SevenNet-l3i5+D3(BJ) (machine-learned potential) gives monoclinic In<sub>2</sub>Sc<sub>2</sub>YN<sub>5</sub>(100) surface (C2/m) (18.7 Å film) a surface energy σ of 2.03 J/m^2. WC predicts that rhombohedral GaYO<sub>3</sub> (R3c) has an electron effective mass m* of 0.45 m_0. PET-MAD-S 1.6 (machine-learned potential) predicts that hexagonal ordered Mg<sub>0.5</sub>Zn<sub>0.5</sub>Se(10-10) surface (P6<sub>3</sub>mc) (10.8 Å film) has a surface energy σ of 0.53 J/m^2. DFT-LDA gives an In atom occupying a Cd lattice site in tetragonal CdBaAsF (P4/nmm) (1 in 8) a ΔE<sub>sub</sub> of 0.79 eV. MACE-MPA-0 (machine-learned potential) predicts that an Al atom occupying a Cd lattice site (site 3 of 6) in trigonal ordered CdS<sub>0.5</sub>Se<sub>0.5</sub> (P3m1) (1 in 18) has a ΔE<sub>sub</sub> of -0.21 eV. PET-OMAD-S (machine-learned potential) gives neutral H at an interstitial site in monoclinic SnPb<sub>2</sub>Se<sub>3</sub> (P2/m) (24-atom cell, from the pure elements) a formation energy E<sub>f</sub> of 0.88 eV. HSE06@PBE gives CdTe(110) surface (11.5 Å film) an E<sub>vac</sub> − E<sub>CBM</sub> of 3.58 eV. Experiment gives CdTe (zinc blende, F-43m) an electron affinity of 4.3 eV. PBE+U gives orthorhombic ZrCaO<sub>3</sub> (Imma) an atomic volume of 13.4 Å³/atom. Measurements on ZrCaO3 (Pm-3m) find a volume of 12.99 Å³/atom (diffraction). HSE06@PBE gives the (11-20) surface of SiGe (P3m1) (4.0 Å film, hydrogen-capped) a calculated lowest direct band-gap energy E<sub>dir</sub> of 2.752 eV. DFT-LDA gives a N atom occupying a Ge lattice site in trigonal GeSi<sub>11</sub> (P3m1) (1 in 4) a unit-cell parameter a of 3.790 angstrom, a lattice parameter c of 18.73 angstrom, an average bond length at the dopant site (4 nearest neighbors) of 1.999 angstrom and a ΔV/V (per-atom volumes) of -2.866 %. MS2 gives tetragonal PbCsI<sub>3</sub> (I4/mcm) a calculated max. energy gap near E<sub>F</sub> of 1.663 eV and a calculated gap between the highest occupied and lowest unoccupied levels of 1.663 eV. WC gives the (001) surface of rock-salt AgCl (Fm-3m) (16.3 Å film) a calculated bandgap energy of 0.84 eV. As measured, bulk AgCl (Fm-3m) has a band gap of 3.25 eV (indirect). DFT (PBE) predicts that a neutral Al vacancy in HfNbAlC (P-3m1) (32-atom cell, from the pure elements) (remark: doubtful: it includes the strain energy of another functional's geometry) has a formation energy E<sub>f</sub> of 3.14 eV. SevenNet-l3i5+D3(BJ) (machine-learned potential) gives orthorhombic PdHfSi(001) surface (Pnma) (3.8 Å film) a surface energy σ of 2.50 J/m^2. WC gives trigonal Te(0001) surface (P3<sub>1</sub>21) (10.0 Å film) a surface energy σ of 0.50 J/m^2. DFT (PBE) predicts that a neutral O self-interstitial in cubic Cu<sub>2</sub>O (Pn-3m) (24-atom cell, O-rich) has a formation energy E<sub>f</sub> of 0.16 eV. DFT (PBE) gives an In substitutional in hcp Ag (2.78% In) a N(E) within ~0.4 eV of E<sub>F</sub> of 0.309 states/eV per atom. rev-vdW-DF2 gives a neutral Zr-on-Ge antisite (site 1 of 2) in HfZrGe2O8 (I-4) (24-atom cell, from the pure elements) (remark: doubtful: it includes the strain energy of another functional's geometry) a formation energy E<sub>f</sub> of -4.81 eV. HSE06@PBE gives hexagonal LiMgP(10-10) surface (P-62m) (17.0 Å film) a calculated lowest direct band-gap energy E<sub>dir</sub> of 1.480 eV. DFT-LDA predicts that β-V<sub>2</sub>Mn<sub>2</sub>O<sub>7</sub>(010) surface (4.3 Å film) has an E<sub>vac</sub> − E<sub>CBM</sub> of 4.59 eV. As measured, V2Mn2O7 (phase not stated) has an electron affinity of 3.9 eV (intrinsically n-doped film, UPS and optical gap). MACE-MPA-0 (machine-learned potential) predicts that a neutral Ge-on-Si antisite defect (next to 4 Si) in tetragonal GeSi<sub>2</sub> (I-4m2) (30-atom cell, Si-rich) has a formation energy E<sub>f</sub> of -0.01 eV. DFT-LDA predicts that ZnGeO2 (Pm) has an electron effective mass m* of 0.44 m_0. DFT (PBE) gives orthorhombic TaSi (Cmmm) a N(E) within ~0.4 eV of E<sub>F</sub> of 0.429 states/eV per atom. DFT (PBEsol) gives orthorhombic Cu<sub>4</sub>LiNa<sub>3</sub>O<sub>4</sub> (Imm2) an electron effective mass m* of 0.63 m_0.